When HfSnPtS6 (space group P312, trigonal) is calculated with r2SCAN+rVV10, the lattice constant a is 6.204 Å, the lattice constant c is 5.967 Å, the density is 5.716 g/cm³ and the mean distance to the nearest neighbour is 2.442 Å.

When AgCu2PTe4 (space group I-42m) is calculated with MACE-MPA-0 (machine-learned potential), the shear modulus (Hill average) is 14.64 GPa, the Young's modulus (Hill average) is 39.73 GPa, the elastic constant C11 is 61.59 GPa, the elastic constant C12 is 40.61 GPa, the elastic constant C13 is 38.52 GPa and the elastic constant C33 is 57.81 GPa.

We ran SCAN+rVV10 on ordered Ta0.5Nb0.5Te2 (space group R3m, rhombohedral) and found that its theoretical band gap is 0.00 eV.

We ran SevenNet-0 (machine-learned potential) on YSiO (space group R-3m) and found that its volume is 16.9 Å³ per atom.

We ran HSE06 on NaHCl2 (space group Pnnm, orthorhombic) (+4.5% strain along the [010] axis, no transverse cell relaxation) and found that its mean distance to the nearest neighbour is 1.882 Å, its shortest distance from Cl to its first shell of neighbours is 1.552 Å and its longest distance from Cl to its first shell of neighbours is 1.552 Å.

When Sn4SiS4Se6 (space group P3m1) is calculated with r2SCAN+D3(BJ), the mean electron mass is 0.55 electron masses.

When Ge2H12B2N2 (space group P2_1/c, monoclinic) is calculated with HSE06 (remark: doubtful: it includes the strain energy of another functional's geometry), the energy of formation is -0.14 eV per atom.

We ran PET-OMat-S (machine-learned potential) on Ag2PuCl6 (space group C2/m) and found that its volume is 30.0 Å³ per atom.

We ran r2SCAN+D3(BJ) on Ba5Ga5Sn (space group P-6m2, hexagonal) (+2.4% isotropic strain within the (0001) plane) and found that its volume is 31.3 Å³ per atom.

When RuPt2Ni2Al5 (space group P4mm, tetragonal) is calculated with PBEsol+SOC, the density of states within about 0.2 eV of the Fermi level is 0.383 states/eV per atom.

We ran PET-OMat-S (machine-learned potential) on LaAg4Al3 (space group R-3m, rhombohedral) (remark: without LO-TO splitting) and found that its top optical phonon is 267 cm⁻¹.

When Ba2WO5 (space group Pnma, orthorhombic) (+1% isotropic strain within the (001) plane) is calculated with HSE06, the theoretical smallest direct gap is 4.370 eV, the energy relative to the unstrained cell is 0.991 meV/atom and the mean in-plane stress, positive in tension is 1.292 GPa. In the lab, unstrained Ba2WO5 (Pnma) shows a band gap of 3.9 eV (powder, UV-vis diffuse reflectance).

We ran optB88-vdW on Nb2Se (space group C2/m, monoclinic) and found that its density of states within about 0.4 eV of the Fermi level is 0.614 states/eV per atom.

We ran r2SCAN on SrPbTe2 (space group P4/mmm) and found that its volume is 36.4 Å³ per atom.

We ran MS-PBEl on TiMoSeTe3 (space group P-6m2, hexagonal) (remark: doubtful: it includes the strain energy of another functional's geometry) and found that its energy of formation is -0.54 eV per atom.

We ran PET-OMat-S (machine-learned potential) on α-TeO2 (space group P4_12_12, tetragonal) (+3% isotropic strain within the (001) plane) and found that its volume is 16.6 Å³ per atom. When unstrained TeO2 (P41212) is measured, the volume is 14.70 Å³/atom (diffraction).

When Sr2SnO4 (space group P42/ncm) (+1% uniaxial strain along [001]) is calculated with PBEsol0, the onset of strong absorption (10 per μm) is 6.128 eV, the reflectance at 589 nm is 8.393 %, the refractive index at 589 nm is 1.816, the extinction coefficient at 589 nm is 0.000, the refractive index at 193 nm is 2.166 and the extinction coefficient at 193 nm is 0.207.

We ran vdW-DF-cx on ZnPd2In (space group P4/mmm, tetragonal) and found that its density of states within about 0.2 eV of the Fermi level is 0.405 states/eV per atom, its mean Fermi velocity is 7.224 10⁵ m/s, its shear modulus (Hill average) is 32.72 GPa, its Young's modulus (Hill average) is 91.20 GPa, its energy relative to the Fm-3m structure is 7.55 meV/atom and its Poisson's ratio (Hill average) is 0.393.

We ran HSE06 on cubic perovskite CsMnCl3 and found that its volume is 27.0 Å³ per atom. Measurements on CsMnCl3 (R3m) find a volume of 28.11 Å³/atom (diffraction).

When MgPb4SSe4 (space group I4/m, tetragonal) (-0.5% isotropic strain within the (001) plane) is calculated with GLLB-SC (remark: doubtful: the k-points may have missed a band edge, or a crossing of bands), the theoretical smallest direct gap is 1.818 eV.

When LiHg2InSe2S2 (space group P-4, tetragonal) (ε_biax = +2% in the (001) plane, all other strains zero) is calculated with PET-OMAD-S (machine-learned potential), the energy relative to the unstrained cell is 5.579 meV/atom and the mean in-plane stress, positive in tension is 1.688 GPa.

When Cd2InVAs4 (space group I-4) is calculated with r2SCAN, the density of states within about 0.2 eV of the Fermi level is 0.091 states/eV per atom.

When Ru2CuAl4 (space group R-3m) is calculated with SevenNet-0 (machine-learned potential), the lowest optical phonon at the zone centre (negative if imaginary) is 103.3 cm⁻¹.

We ran PET-OMAD-S (machine-learned potential) on Pt2Cu3Ga2 (space group R3m, rhombohedral) and found that its energy of formation is -0.14 eV per atom.